Computed values

We ran PBEsol on a (001)-oriented surface of Mg₄PdBi [C2/c] (5.3 Å film) and found that its density of states within about 0.2 eV of the Fermi level is 0.363 states/eV per atom. We ran PBEsol on the (100) surface of LaRhAsO [P4/nmm] (6.1 Å film) and found that its work function is 3.69 eV. When KPrO2 [R-3m] is calculated with HSE06, the theoretical band gap is 0.00 eV. When In₂AlGaSe₄ [Pm] is calculated with r2SCAN, the mean electron mass is 0.27 m_e. We ran r2SCAN+D3(BJ) on a sheet of NbBSe [R-3m] (1 layer) (remark: doubtful) and found that its work function is 5.07 eV. We ran HSE06 on the point defect Nb_Ti in TiVAl₂ [P4/mmm] (1 in 9) and found that its density of states within about 0.4 eV of the Fermi level is 0.459 states/eV per atom. When Co₃Rh₂PtNi₂ [Cm] is calculated with HSE06, the density of states within about 0.4 eV of the Fermi level is 0.405 states/eV per atom, the spin polarisation near the Fermi level is -42.29 % and the largest spin moment on one atom is 2.269 μB. When a (100)-cut slab of YbCu₂Si₂ (about 8 Å thick) is calculated with HSE06, the work function is 4.19 eV. We ran HISS on the (100) surface of Na4GaI5 [C2/m] (13.1 Å film) and found that its theoretical band gap is 3.85 eV. When the point defect Ta_U in Ba₂UMnO₆ [Fm-3m] (1 in 4) is calculated with HSE06 (remark: doubtful: it includes the strain energy of another functional's geometry), the substitution energy is 2.02 eV. We ran PET-OMAD-S (machine-learned potential) on CuGaSn [R-3m] and found that its volume is 18.8 Å³/atom. We ran r2SCAN on the point defect Sc_Cu in L10 AuCu [P4/mmm] (1 in 16) and found that its density of states within about 0.4 eV of the Fermi level is 0.299 states/eV per atom. We ran optB88-vdW on the point defect Ni_Fe in TiFePt₂ [P4/mmm] (1 in 8) (remark: doubtful) and found that its density of states within about 0.4 eV of the Fermi level is 0.568 states/eV per atom, its spin polarisation near the Fermi level is -74.05 %, its net spin moment of the cell is 12.85 μB and its largest spin moment on one atom is 2.374 μB. We ran r2SCAN+D4 on the (101) surface of Sr3Al2O6 [I4/mmm] (11.0 Å film) and found that its surface energy is 1.15 J/m2. We ran HSE12s on the point defect Br_S (site 4 of 6) in ZrSnS₃Se [Cm] (16.7% Br) and found that its density of states within about 0.4 eV of the Fermi level is 0.148 states/eV per atom. When the point defect Br_O (2-fold site) in β-ZnMoO₄ (1 in 16) is calculated with BEEF-vdW (remark: doubtful), the theoretical widest gap near the Fermi level is 2.143 eV. As measured, ZnMoO4 (P2/c) has an optical gap of 3.17 eV (at an unstated temperature, by optical absorption, on a powder of microcrystals). We ran r2SCAN+rVV10 on In substituting for Mg in MgHgO2 [R-3m] (1 in 13) (remark: doubtful) and found that its substitution energy is 2.68 eV. When Nb₄RhPt₃ [P4/mmm] is calculated with PET-OMAD-S (machine-learned potential) (remark: without LO-TO splitting), the top optical phonon is 225 cm-1. We ran r2SCAN on a (10-10)-oriented surface of Y₆AlTe₂ [P-62m] (21.3 Å film) and found that its mean distance to the nearest neighbour is 3.097 Å, its distance between the film's outermost nuclei is 19.45 Å and its shortest distance between two atoms is 2.937 Å. When the point defect Pt_Al in NiAs-type AlP [P6₃/mmc] (1 in 18) is calculated with HSE06, the density of states within about 0.4 eV of the Fermi level is 0.081 states/eV per atom. We ran HSE06 on a (11-20)-oriented surface of SrAl [R-3m] (6.7 Å film) (remark: doubtful: it includes the strain energy of another functional's geometry) and found that its surface energy is 0.69 J/m2. When the point defect Ga_Ge in Li₂PbGeCl₆ [R3] (1 in 4) is calculated with LDA, the net spin moment of the cell is 0.998 μB and the largest spin moment on one atom is 0.373 μB. When ScTi₂N₂ [Immm] is calculated with LDA (remark: doubtful: it includes the strain energy of another functional's geometry), the energy of formation is -1.89 eV/atom. When the point defect Zr_Ir in fcc Ir (1 in 27) is calculated with r2SCAN+rVV10, the density of states within about 0.4 eV of the Fermi level is 0.864 states/eV per atom.